First-principles data

compound; space group; functional; remark; result; experimental value
Pt3Cu6Zn9P2; Amm2; r2SCAN; -; "crystal density 9.61 g/cc; formation energy ΔE_cp relative to the most competing phases 90 meV/atom; E_coh per atom 3.27 eV atom⁻¹; DOS at the Fermi level 0.25 per eV per atom"; -
NbW3B4; P4/mmm; r2SCAN; -; "crystal density 12.66 g/cc; formation energy ΔE_cp relative to the most competing phases 228 meV/atom; E_coh per atom 7.17 eV atom⁻¹; DOS at the Fermi level 0.43 per eV per atom"; -
Sr(OH)2·2H2O; Fmm2; r2SCAN+rVV10; -; "crystal density 2.41 g/cc; formation energy ΔE_cp relative to the most competing phases 92 meV/atom; E_coh per atom 3.91 eV atom⁻¹"; -
UAsSe; P4/nmm; r2SCAN+rVV10; -; heat of formation -1.32 eV atom⁻¹; -
IrTeBr; P-3m1; r2SCAN; -; theoretical direct gap E_g^dir 1.69 eV; -
Ba3SrB8O16; P2/c; r2SCAN+rVV10; -; net magnetization 0.00 μ_B/atom; -
WIr; Cmcm; PBE; -; net magnetization 0.00 μ_B/atom; -
TiW3MoC5; R3m; r2SCAN; -; "G-modulus 245 GPa; E 600 GPa"; -
LaAuO3; Pbcm; PBE; -; mean atomic volume 15.5 Å³ per atom; volume 15.02 Å³/atom (diffraction)
Na9Sr3Ni3MoF24; P1; r2SCAN; the magnetic order is undecided; net magnetization 0.23 μ_B/atom; -
LuPt2O4; I41/a; r2SCAN; -; heat of formation -1.79 eV atom⁻¹; -
CsRb3Cl4; Im-3m; PBE0; -; mean atomic volume 32.6 Å³ per atom; -